Calculated properties

Within MACE-MPA-0 (machine-learned potential), InAlS3 (R3c) (+2% biaxial strain in the (0001) plane) is found to have a volume of 20.3 Å3/atom.

As measured, Pt2Si (I4/mmm) has a volume of 15.49 Å³/atom (diffraction). Pt2Si (diplatinum silicide) (P63/mmc) was studied in DFT (PBEsol), where its volume equals 14.6 Å3/atom.

Within vdW-DF2, CdCu2SnTe4 (I-42m) is found to have a volume of 34.4 Å3/atom.

Al3As5Ga4P2 (Imm2) was studied in r2SCAN meta-GGA, where its volume equals 22.1 Å3/atom.

MnAl (Imma) (no spin) was studied in DFT (PBEsol), where its volume equals 12.1 Å3/atom.

Within HSE06 hybrid DFT, ordered AlP0.4As0.6 (I-4m2) is found to have a volume of 21.9 Å3/atom.

Within vdW-DF3-opt1, C2HfNi (P4/nmm) is found to have a volume of 10.0 Å3/atom.

Hg3S5Se2Zn4 (R3m) was studied in r2SCAN meta-GGA, where its volume equals 23.1 Å3/atom.

Within r2SCAN meta-GGA, Lu3YO6 (R-3) is found to have a volume of 14.3 Å3/atom.

Within MACE-MPA-0 (machine-learned potential), InNbPt (P-62m) is found to have a volume of 17.8 Å3/atom.

Within PET-OMat-S (machine-learned potential), CoPdAuAgSn4 (Cm) is found to have a volume of 21.1 Å3/atom.

Experiment gives MgSb2O6 (P42/mnm) a volume of 10.97 Å³/atom (diffraction). MgSb2O6 (magnesium antimonate) (P-31m) was studied in HSE06 hybrid DFT, where its volume equals 11.7 Å3/atom.

Mn5Ta4Ti (P4/mmm) was studied in r2SCAN-L, where its volume equals 14.0 Å3/atom.

Y4Ag4Se3STe4 (Pm) was studied in PET-MAD-S 1.6 (machine-learned potential), where its volume equals 26.9 Å3/atom.

Within OFR2, Ba2Cl6Cu (I4/mmm) is found to have a volume of 24.2 Å3/atom.

Ca2CoNi3 (C2/m) (+3.6% uniaxial strain along [010]) was studied in DFT (PBEsol), where its volume equals 14.9 Å3/atom.